Calculated properties

compound & symmetry & case & experimental value & method & remark & result \\
\hline
ZrTi5N6 & C2/m, #12 & - & - & PET-OMat-S (machine-learned potential) & - & lowest zone-center optical phonon frequency (negative if imaginary) 147.9 cm^-1 \\
cubic HfO2 & Fm-3m & - & HfO2 (phase not stated): smallest direct gap 5.9 eV & WC & - & computed minimum direct band gap 3.717 eV \\
WMoPt2 & Pm, #6 & +1.5% uniaxial strain parallel to [001] & - & DFT-PBEsol & - & near-Fermi-level density of states (DOS, window half-width ≈ 0.2 eV) 0.754 states/eV per atom; elastic strain energy 3.503 meV per atom; uniaxial stress (+ tensile, − compressive) 4.829 GPa \\
Ba2LaRuO6 & C2/m, #12 & external pressure of 5 GPa & Ba2LaRuO6 (C2/m) at ambient pressure: ordered moment 1.96 μB (for Ru, give or take 0.1, by neutron diffraction) & RPBE & - & maximum spin magnetic moment on a single atom 1.929 μB \\
HfV3C4 & C2/m & - & - & DFT-r2SCAN & - & ρ_calc 8.018 g/cm³; mean nearest-neighbour distance 2.068 Å; cell parameter a 9.998 Å; b 3.022 Å; cell length c 5.280 Å; ∠(a, c) of the conventional cell 99.93 deg \\
CdHg2Zn2Te5 & Imm2, #44 & - & - & DFT-PBE & - & mean atomic volume 34 A^3/atom \\
niobium metal (Nb) & Im-3m, #229 & - & shear modulus 38.25 GPa (polycrystal, averaged literature data, extrapolated to 0 K with empirical linear temperature law), Young's modulus 103.95 GPa (bcc, 293 K), C11 246 GPa (single crystal, 298 K, adiabatic), C12 139 GPa (bcc, single crystal), C44 28.73 GPa (bcc, single crystal, 300 K, adiabatic), Poisson's ratio 0.399 (bcc) & GFN1-xTB (tight binding) & - & arithmetic mean of the Voigt and Reuss shear moduli 35.32 GPa; Hill Young's modulus E_H 94.83 GPa; elastic constant C11 141.5 GPa; elastic constant C12 79.78 GPa; elastic constant C44 38.63 GPa; ν_H 0.343 \\
cubic boron arsenide & - & - & highest zone-centre phonon 698 cm⁻¹ (zinc blende, single crystal, 294 K, Raman spectroscopy) & RPBE & without LO-TO splitting & highest optical phonon frequency at Γ 681 cm^-1 \\